Simulation summary

crystal & symmetry & method & volume [Å³/atom] & measured \\
\hline
orthorhombic PtSi & Pnma & OFR2 & 15.0 & volume = 14.95 Å³/atom (diffraction) \\
FeSc$_5$Zn$_4$ & P4/mmm, No. 123 & SevenNet-l3i5 (machine-learned potential) & 18.0 & - \\
ordered AgAlSe$_{1.5}$S$_{0.5}$ & C2, No. 5 & r²SCAN & 23.6 & - \\
OZnZr$_3$ & Cmcm, No. 63 & SevenNet-0 (machine-learned potential) & 16.6 & - \\
Ta4NbMo2 & Cmmm & GGA-PBEsol & 17.4 & - \\
Ca$_3$N$_2$ & C2/m, No. 12 & r2SCAN+D4 & 17.0 & - \\
ordered Cu$_2$Sn$_{0.5}$Si$_{0.5}$S$_3$ & Cm, No. 8 & GGA-PBEsol & 18.3 & - \\
BaSe$_3$ & Cmcm, No. 63 & GGA-PBEsol & 32.1 & BaSe3 (P-421m): volume = 28.15 Å³/atom (diffraction) \\
AgCa$_3$Ga$_3$Sn$_2$ & P$\bar{6}$2m, No. 189 & MACE-MPA-0 (machine-learned potential) & 24.2 & - \\
ordered PtSe$_{0.25}$S$_{1.25}$Te$_{0.5}$ & P1, No. 1 & r2SCAN+D3(BJ) & 20.1 & - \\
LaScI2Br2 & Pm & HSE06+D3(BJ) & 31.6 & - \\
InNi$_2$Y & P6$_3$/mmc, No. 194 & r2SCAN+rVV10 & 17.4 & - \\